DFT results

Crystal	Space group	Case	Theory	Remark	Result	experiment
La$_2$C$_2$N$_4$BrCl	P-1, #2	2 + 2 superlattice	SevenNet-0 (machine-learned potential)	-	bulk modulus 71 GPa	-
BiCuSr$_2$	Fm-3m, #225	-	mBJ	doubtful: the gap is so narrow that the bands may be inverted	hole mass (harmonic mean over directions) 0.110 m_e	-
ZrCo$_2$Si$_2$	I4/mmm, #139	-	r²SCAN	-	formation energy -0.8 eV per atom	-
Sn$_4$Ni$_2$Au$_2$PdCu	P3m1, #156	2 + 2 superlattice	r²SCAN	-	theoretical band gap 0.0 eV	-
Ta2Co	I4/mcm	-	SCAN+rVV10	-	theoretical band gap 0.0 eV	band gap 0 eV (C16, a metal, no gap)
PdPt2NiSiGe	P3m1	3 + 3 superlattice	r²SCAN	-	volume 15 Å³ per atom	-
NpAl2	P6/mmm	-	GGA-PBEsol	-	elastic constant C13 51.73 GPa; elastic constant C33 141.0 GPa; elastic constant C44 93.90 GPa; highest zone-centre vibration of the computed cell 309.1 cm⁻¹; largest spin moment on one atom 3.105 μB; Poisson's ratio (Hill average) 0.225	NpAl2 (Fd-3m): ordered moment 1.52 μB (polycrystal, for Np, 237Np Mössbauer hyperfine field)
ordered Ta$_{0.5}$Nb$_{0.5}$N	Pmma, #51	3 + 3 superlattice	r²SCAN	-	formation energy -1.3 eV per atom	-
TiZrBa$_2$O$_6$	P4/mmm, #123	1 + 1 superlattice	DFT-LDA	doubtful	hole mass (harmonic mean over directions) 1.182 m_e	-
NbTaBa$_2$O$_6$	Pmma, #51	2 + 2 superlattice	r²SCAN	-	formation energy -3.2 eV per atom	-
orthorhombic iridium monosilicide	-	-	SG4	-	density of states within about 0.4 eV of the Fermi level 0.359 states/eV per atom	-
W$_2$B$_3$	Cmcm, #63	-	v2-sregTM	-	density of states within about 0.4 eV of the Fermi level 0.388 states/eV per atom	-